When Au2CuInSn in No. 156 is calculated with r²SCAN, the volume is 19.9 Å³ per atom.

We ran GFN1-xTB (tight binding) on In2Ga3AlN6 in No. 8 (+3% biaxial strain in the (001) plane) and found that its volume is 14.6 Å³ per atom.

When PCl3 in No. 173 is calculated with rev-vdW-DF2, the shear modulus (Hill average) is 3.81 GPa, the Young's modulus (Hill average) is 9.75 GPa, the elastic constant C11 is 12.23 GPa, the elastic constant C12 is 4.01 GPa and the elastic constant C13 is 6.16 GPa.

When Mg in Fm-3m is calculated with PET-MAD-S 1.6 (machine-learned potential), the volume is 22.9 Å³ per atom. In experiments on Mg (P63/mmc), the volume is 23.79 Å³/atom (diffraction).

When PdCo in No. 166 (-1.5% biaxial strain in the (0001) plane) is calculated with MEAM (force field) (remark: not the ground state), the volume is 12.9 Å³ per atom.

When ordered In0.5Al1.5O3 in No. 148 is calculated with GGA-PBEsol, the elastic constant C13 is 72.66 GPa, the elastic constant C33 is 302.6 GPa, the elastic constant C44 is 74.28 GPa, the Poisson's ratio (Hill average) is 0.255, the longitudinal speed of sound in a polycrystal is 8.228 km/s and the transverse speed of sound in a polycrystal is 4.719 km/s.

We ran GGA-PBEsol on NaLuHf2O6 in No. 25 and found that its electron effective mass is 0.43 electron masses.

We ran MACE-MPA-0 (machine-learned potential) on CoNi3 in No. 139 (+1% uniaxial strain along [001]) and found that its volume is 11.0 Å³ per atom.

When 6H-SiC in No. 186 (started as P63mc) is calculated with Vashishta (force field), the energy relative to the R3m structure is 0.73 meV/atom.

We ran GGA-PBE on ordered PdIrGe0.5Si0.5 in No. 187 (remark: doubtful: it includes the strain energy of another functional's geometry) and found that its formation energy is -0.09 eV per atom.

When ordered Hg0.5Zn0.5S in No. 186 (at 4.5 GPa) is calculated with r²SCAN, the electron effective mass is 0.12 electron masses.

We ran r²SCAN on SrZn2Ge2 in No. 139 (at 1 GPa) and found that its lattice constant a is 4.364 Å, its lattice constant c is 10.49 Å, its density is 6.042 g/cm³, its mean distance to the nearest neighbour is 2.705 Å, its shortest distance from Zn to its first shell of neighbours is 2.572 Å and its longest distance from Zn to its first shell of neighbours is 2.572 Å. When SrZn2Ge2 (I4/mmm) at ambient pressure is measured, a = 4.391, c = 10.632 Å (powder XRD).

When ordered Sc0.75In0.25N in No. 215 is calculated with PET-OMat-S+D3(BJ) (machine-learned potential), the volume is 14.7 Å³ per atom.

We ran PET-OMat-S (machine-learned potential) on Mn6AlGe in No. 123 (remark: not the ground state; doubtful: it relaxed to a cell whose proportions differ from the given one's by over 8%) and found that its bulk modulus is 147 GPa.

We ran LDA on ordered LiTa0.5Nb0.5O3 in No. 146 and found that its calculated smallest direct gap is 3.489 eV.

When PtFe in No. 187 is calculated with GGA-PBEsol, the mean Fermi velocity is 4.096 10⁵ m/s, the spin polarisation near the Fermi level is -48.47 % and the largest spin moment on one atom is 2.812 μB. Experiment gives PtFe (CuAuI type, P4/mmm) an ordered moment of 2.8 μB (for Fe, 300 K, ordered, moment parallel to c, neutron diffraction).